With GGA-PBE, we obtain for tetragonal Zr2Cu a ρ of 6.99 g/cm³, an energy relative to competing phases of -41 meV per atom, an E_coh of 5.45 eV/atom and a total DOS at the Fermi energy of 0.57 per eV per atom.
Calculations on Br2 Ca1 O6 (Fdd2) with HSE yield a calculated minimum direct band gap of 6.08 eV.
Calculations on Ca3 Cl3 P1 (Pm-3m) with GW (G0W0@r2SCAN) yield a calculated band gap of 3.88 eV.
Calculations on Pt1 Ru1 Sn2 Ta2 (P-4m2) with r²SCAN yield a bulk modulus K of 183 GPa.
Calculations on SmCrO3 (R-3c) with GGA-PBE yield a ρ of 7.31 g/cm³ and an energy relative to competing phases of 28 meV per atom. In the lab, SmCrO3 (perovskite, Pnma) shows a density of 7.352 g/cm³ (from unit-cell volume).
Calculations on Co1 Fe1 (P4/nmm) with r²SCAN yield a formation energy from the elements of -0.19 eV/atom.
With GGA-PBE, we obtain for alpha-CdSO4 a mean atomic volume of 13.1 Å³/atom. Measurements on it find a volume of 12.12 Å³/atom (diffraction).
Calculations on Cd4 Na1 P3 (R-3m) with r²SCAN yield a calculated minimum direct band gap of 0.39 eV.
Calculations on NiAs-type CrTe with GGA-PBE yield a magnetization M of 1.94 μ_B/atom. In the lab, CrTe (P63/mmc) shows a saturation moment per atom of 1.2 μB (extrapolated to 0 K).
With G0W0@HSE06, we obtain for As2 Br2 K4 O7 (C2) a minimum direct energy gap Eg from HSE06-based G₀W₀ of 4.91 eV and a minimum direct gap minus fundamental gap (G0W0 on HSE06) of 0.06 eV.
Calculations on As2 Ba2 Hg1 (Cmce) with r2SCAN+rVV10 yield a magnetization M of 0.00 μ_B/atom.
With DD-r2SCANH with spin-orbit coupling, we obtain for AgCuSiS3 (Cc) a DD-r²SCANH Eg(min. direct) − Eg(fundamental) of 0.00 eV.
With r²SCAN, we obtain for C4 Ta3 W2 (P-3m1) a bulk modulus K of 334 GPa.
With r2SCAN+U+rVV10, we obtain for Cl6 K2 W1 (I4/mmm) a ρ of 3.36 g/cm³ and an energy relative to competing phases of -66 meV per atom.
Calculations on Ba1 F2 (I4/mmm) with GGA-PBE yield a ρ of 5.59 g/cm³, an energy relative to competing phases of 260 meV per atom and an E_coh of 5.03 eV/atom. Experimentally, Ba1 F2 (Fm-3m) has a cohesive energy of 5.31 eV per atom (heats of formation). Experimentally, Ba1 F2 (phase not stated) has a density of 4.89 g/cm³ (cubic).
With optB86b-vdW, we obtain for F1 O1 Tl1 (P6_3mc) a calculated band gap of 0.52 eV.
Calculations on Al1 O6 Sc3 (Pna2_1) with HSE yield a calculated minimum direct band gap of 6.02 eV and a ρ of 3.86 g/cm³.
With PBE against the same mixture, we obtain for Ti2GaC MAX phase (P6_3/mmc) (compare: mixture) a formation energy from competing phases (GGA-PBE) of -40 meV per atom.
Calculations on cristobalite-type BPO4 (gap: HSE06) with the Bethe-Salpeter equation (on r2SCAN's bands) yield a BSE binding energy of the lowest singlet exciton of 1.386 eV, an energy of the first bright exciton relative to the lowest singlet exciton of 675 meV and a ΔEST of 457.4 meV.
With HSEsol, we obtain for Te1 Zn1 (P6_422) a calculated band gap of 1.34 eV. Measurements on Te1 Zn1 (F-43m) find a band gap of 2.26 eV.
With r2SCAN+rVV10, we obtain for Nb1 Se1 Si1 (P4/nmm) a lowest intraband plasma frequency over all polarization directions of 1.78 eV, an ωp (maximum over directions) of 4.49 eV, an rms electron velocity at the Fermi level of 5.23 10⁵ m/s, an electron mean free path–resistivity product λρ_0 of 18.2 10⁻¹⁶ Ω m², a resistivity–mean free path product along the most favorable axis of 13.1 10⁻¹⁶ Ω m² and a worst-axis ρλ product of 82.8 10⁻¹⁶ Ω m².
With r²SCAN, we obtain for Ba1 O6 Ra2 U1 (P2_1/c) a bulk modulus K of 89 GPa.
With r2SCAN+rVV10, we obtain for Co3 Se4 V1 (R3m) a magnetization M of 0.00 μ_B/atom.
With r²SCAN, we obtain for ScTiGe (I4/mmm) (no spin) a ρ of 4.94 g/cm³, an E_coh of 4.94 eV/atom and a total DOS at the Fermi energy of 1.18 per eV per atom.